Q: What does G0W0@HSE06 with spin-orbit coupling give for SrNb2O4 (space group Pbcm) (start: HSE06)?
A: The computed energy band gap is 2.09 eV.

Task: estimate the HSE06 hybrid DFT result for triclinic MoNCl3 (space group P-1).
Answer: computed energy band gap 2.72 eV

Q: What does r2SCAN meta-GGA give for monoclinic Sc8ZrN6 (space group C2/m)?
A: The shear modulus μ is 105 GPa and the E is 255 GPa.

Q: What does r2SCAN+rVV10 give for Ca2MgSb2 (space group Pnma)?
A: The lowest energy change on exchanging the positions of two dissimilar atoms is 1.11 eV.

Task: estimate the r2SCAN, against HSE06's band edges result for the iron interstitial (Fe_i) in tetragonal Al2SiTe (space group I-42d).
Answer: EC − ED 0.51 eV and ionisation energy of the defect's deepest level with respect to the closer band edge 0.51 eV

Q: What does r2SCAN+rVV10 give for a monoclinic InSb3Se6(1 0 -3) slab (space group P2_1/m)?
A: The surface energy γ is 0.28 J m-2.

Q: What does r2SCAN meta-GGA give for rhombohedral PbNi2InO6 (space group R3)?
A: The shear modulus μ is 61 GPa and the E is 163 GPa.

Task: estimate the r2SCAN+rVV10, against HSE06's band edges result for gallium incorporated on the germanium sublattice (Ga_Ge) in orthorhombic GeSe2 (space group Fdd2).
Answer: acceptor ionization energy ΔEA from the valence band edge 0.73 eV and ionisation energy of the defect's deepest level with respect to the closer band edge 0.73 eV

Task: estimate the r2SCAN meta-GGA result for LaGaTeO6 (space group P-31c).
Answer: formation energy -2.24 eV per atom

Task: estimate the r2SCAN+rVV10 result for 2H delafossite AgAlO2.
Answer: shear modulus μ 63 GPa and E 170 GPa

Q: What does r2SCAN meta-GGA give for hexagonal LaNi2Al3 (space group P6/mmm)?
A: The shear modulus μ is 64 GPa and the E is 161 GPa.

Q: What does QSGW give for tetragonal La5AgSe8 (space group I-4)?
A: The minimum direct band gap (QSGW) is 2.89 eV.

Task: estimate the the study of a defect (r2SCAN, against HSE06's band edges) result for the hydrogen interstitial (H_i) in orthorhombic RuSe2 (space group Pnnm).
Answer: formation energy of the defect with the Fermi level at mid-gap, under growth conditions that favour it 1.79 eV

Task: estimate the r2SCAN meta-GGA result for trigonal LiCo5Al6 (space group P-3m1).
Answer: formation energy -0.45 eV per atom

Task: estimate the r2SCAN meta-GGA result for monoclinic TlIn3S5 (space group C2/m).
Answer: crystallographic density Dx 5.38 g cm⁻³, energy relative to the most stable decomposition products -7 meV per atom and crystal binding energy relative to isolated atoms 3.42 eV per atom

Q: What does r2SCAN meta-GGA give for triclinic Fe7Al12 (space group P-1)?
A: The mean atomic volume is 13.6 Å3/atom.

Task: estimate the r2SCAN meta-GGA result for orthorhombic Li3Ba3In (space group Cmcm).
Answer: equilibrium crystal shape (ECS) elongation 1.06, flatness of the Wulff construction 1.037, dominant facet family's share of the equilibrium crystal shape (ECS) area 28 %, average surface energy of the equilibrium crystal shape 0.38 J m-2, energy of formation of a 5 nm nanocrystal -0.060 eV per atom and particle sphericity from the Wulff construction 0.96

Q: What does DFT (PBEsol) give for rhombohedral InSb2Te4 (space group R-3m) (compare: mixture)?
A: The PBEsol equilibrium volume is 30.60 Å3/atom and the formation energy calculated with the PBEsol functional is -0.154 eV per atom.

Task: estimate the r2SCAN meta-GGA result for the (-112) surface of TiGe4O10 (space group P-1).
Answer: surface energy γ 1.11 J m-2

Task: estimate the r2SCAN meta-GGA result for an orthorhombic ThNi5Si3(1 0 1) slab (space group Pnma) (spin-paired calculation).
Answer: surface energy γ 1.94 J m-2

Q: What does r2SCAN meta-GGA give for the (40-1) surface of Fe2CoAl8 (space group C2/m)?
A: The E_vac − EF is 3.97 eV.

Q: What does G0W0@r2SCAN give for α-AlAsO4?
A: The computed electronic energy gap Eg in the G0W0 approximation is 8.01 eV.

Q: What does r2SCAN meta-GGA give for NaMg2Si3O8(OH) (space group P-1)?
A: The computed Eg^dir is 5.64 eV.

Q: What does a learned potential, on slabs that it relaxed and DFT didn't give for monoclinic La3Ru2Ge4 (space group C2/m)?
A: The ⟨γ⟩_Wulff (MLIP-relaxed slabs, not DFT-relaxed) is 1.34 J m-2, the fractional contribution of the dominant facet family to the Wulff surface area, using MLFF-relaxed rather than DFT-relaxed slabs is 13 %, the Wulff shape flatness (MLIP-relaxed slabs, no DFT relaxation) is 1.05, the elongation of the Wulff polyhedron based on surface slabs relaxed by a machine-learned force field instead of DFT is 1.13 and the Wulff particle sphericity Ψ (surface slabs relaxed by a machine-learning force field, not DFT) is 0.96.

Measurements on WSi2 (I4/mmm) find a volume of 13.48 Å³/atom (diffraction).
Task: estimate the r2SCAN meta-GGA result for β-WSi2.
Answer: mean atomic volume 13.3 Å3/atom

Q: What does r2SCAN meta-GGA give for a trigonal Ta4Nb2W3(10-10) slab (space group P-3m1)?
A: The surface energy γ is 3.07 J m-2.

Task: estimate the an optimally tuned hybrid (PBE-based, with a spin-orbit correction) result for AgCd2GaSe4 (space group I-42m).
Answer: computed difference between the minimum direct gap and the fundamental gap with the optimally tuned hybrid functional 0.00 eV

Q: What does r2SCAN+U+rVV10 give for Cr2TeO6 (space group P42/mnm)?
A: The total magnetic moment per atom is 0.00 μB per atom.

Task: estimate the r2SCAN meta-GGA result for MgSn(BO3)2 (space group R-3).
Answer: shear modulus μ 91 GPa and E 228 GPa

Task: estimate the r2SCAN+rVV10 result for orthorhombic Gd2Te5 (space group Cmcm).
Answer: shear modulus μ 26 GPa and E 66 GPa

Q: What does r2SCAN+rVV10 give for the nitrogen interstitial (N_i) in tetragonal In2Se2S (space group I4_1md)?
A: The binding energy for single-N insertion is -2.24 eV, the relaxation volume of one N interstitial is -6.8 Å3 and the N-induced change in net cell magnetic moment (one atom added) is 1 μB.

Task: estimate the RPBE result for an orthorhombic Sr2Ge(0 0 1) slab (remark: on (001), next to Ge and Sr).
Answer: final-state energy EFS for H2 dissociation (adjacent fragments, RPBE) -0.35 eV